First-principles data

Crystal	Space group	Case	measured	Method	Remark	Result
trigonal InBPSb	No. 156	-	-	GGA-PBEsol	-	calculated bandgap energy 0.2 eV
RuPtAgAl	F-43m	-	-	PET-OMAD-S (machine-learned potential)	-	formation energy per atom -0.1 eV/atom
Ti	Fm-3m	-	Ti (P63/mmc): electron–phonon coupling constant = 0.38 (by McMillan's formula, from Tc and Debye temperature, mu* = 0.13)	r²SCAN	-	dimensionless electron–phonon coupling λel-ph 1.121; mean free path of electrons at 300 K 1.704 nm
alpha-Bi2Mg3	No. 164	-	longitudinal speed of sound = 3.12 km/s (polycrystal, resonant ultrasound spectroscopy), transverse speed of sound = 1.52 km/s, Debye temperature = 175 K (single crystal, calorimetric, T^3 term of low-temperature heat capacity)	GGA-PBE	-	single-crystal elastic constant C44 11.17 GPa; ν_VRH 0.335; longitudinal sound speed in the polycrystalline material 3.107 km/s; transverse wave speed cT in a polycrystalline solid 1.547 km/s; elastic Debye temperature θD 169.1 K
cubic intermetallic MoV2	No. 227	-	-	r²SCAN	-	volume 14 A^3/atom
rock-salt LaP	No. 225	under uniaxial strain of +1.5% in the [001] direction	unstrained LaP (Fm-3m): volume = 27.18 Å³/atom (diffraction)	GGA-PBEsol	-	volume 27 A^3/atom
AlB2-type YB2	-	-1.2% (0001) biaxial strain	-	GGA-PBE	-	electronic DOS in a window of about ±0.2 eV centered on the Fermi energy 0.331 states/eV per atom; average electron speed at the Fermi level 6.102 10⁵ m/s; Drude plasma energy ħω_p averaged over directions 5.313 eV; in-plane Drude plasma frequency 5.547 eV; Drude plasma energy ħω_p along the c axis 4.812 eV; direction-averaged resistivity scaling figure of merit (ρ0λ) 11.04 10⁻¹⁶ Ω m²
cubic magnesium zinc oxide Mg3ZnO4	No. 221	-	-	GGA-PBE	doubtful	hole conductivity effective mass (directional harmonic mean) 0.973 m_0
CsCl-type CsBr	No. 221	-	band gap = 7.18 eV	GW (G0W0 from PBE)	-	calculated minimum direct energy gap 6.670 eV
tetragonal GeSiC2	No. 115	uniaxial ε_[001] = +1%, ε⊥ = 0	-	revPBE+D3(BJ)	-	hole conductivity effective mass (directional harmonic mean) 0.424 m_0
Pb2ZnSe2Te	I4/mmm	-	-	WC	-	electronic DOS in a window of about ±0.2 eV centered on the Fermi energy 0.140 states/eV per atom
Ga	Cmce	+0.5% uniaxial strain along [100]	unstrained Ga (Cmce): volume = 19.59 Å³/atom (diffraction)	revPBE+D3(BJ)	-	volume 19 A^3/atom
MgS	P63mc	-	-	GGA-PBEsol	-	calculated minimum direct energy gap 3.325 eV
InAlO3	R3m	+2.4% biaxial strain in the (0001) plane	-	GGA-PBE	-	E_strained − E_unstrained 11.55 meV per atom; mean in-plane stress σ∥ (positive = tensile) 6.974 GPa
pyrite-type OsSe2	-	-	-	GGA-PBEsol	-	calculated bandgap energy 0.0 eV
Li2CuSn	F-43m	-	-	DFT-LDA	-	electronic DOS in a window of about ±0.2 eV centered on the Fermi energy 0.244 states/eV per atom; average electron speed at the Fermi level 10.38 10⁵ m/s; arithmetic mean of the Voigt and Reuss shear moduli 41.68 GPa; Young's modulus E in the Hill approximation 104.0 GPa; single-crystal elastic constant C11 96.45 GPa; single-crystal elastic constant C12 55.06 GPa